Compound & Space group & System & Method & Volume [Å³ per atom] & measured \\
\hline
Mo2W5 & R-3m & - & r²SCAN+SOC & 15.8 & - \\
Pt2Ni2Cu3Ru & Fmmm & - & PET-OMat-S (machine-learned potential) & 12.8 & - \\
YRhIn2 & Cmcm & -0.8% biaxial strain in the (100) plane & CHGNet 0.3.0 (machine-learned potential) & 22.1 & - \\
CrB-type YSi & Cmcm & +0.8% uniaxial strain along [100] & DFT (r2SCAN) & 21.8 & - \\
monoclinic InGa₃P₂Sb₂ & Pm & -1.5% uniaxial strain along [100] & HSEsol & 24.7 & - \\
orthorhombic MgScTiCSn & Pmmm & +2.25% uniaxial strain along [010] & DFT (r2SCAN) & 17.1 & - \\
cubic AgAu₄Sn & F4̄3m & - & DFT (r2SCAN) & 19.8 & - \\
wurtzite boron monophosphide & - & +1% biaxial strain in the (10-10) plane & DFT (r2SCAN) & 11.9 & unstrained BP (F-43m): volume = 11.77 Å³/atom (diffraction) \\
tetragonal W₂Al & I4/mcm & - & PET-MAD-S 1.6 (machine-learned potential) & 15.3 & - \\
Al2B4N3P3 & C222 & -1.5% uniaxial strain along [100] & DFT (PBEsol) & 10.1 & - \\
tetragonal Sr₂Se₃ & I4₁md & - & DFT (LDA) & 25.9 & - \\
Sr4BaTe5 & I4/mmm & - & PET-OMat-S (machine-learned potential) & 39.4 & - \\
hexagonal SnVTe₄ & P6̄m2 & - & rVV10 & 29.8 & - \\
tetragonal BeZnSe₂ & P4̄m2 & -2% uniaxial strain along [001] & DFT (PBEsol) & 19.4 & - \\
rhombohedral HfSnPtSe₆ & R3 & +2.4% biaxial strain in the (0001) plane & PET-OMat-S+D3(BJ) (machine-learned potential) & 24.0 & - \\
orthorhombic NbMoRuPt & Ama2 & - & hybrid DFT (HSE06) & 15.3 & - \\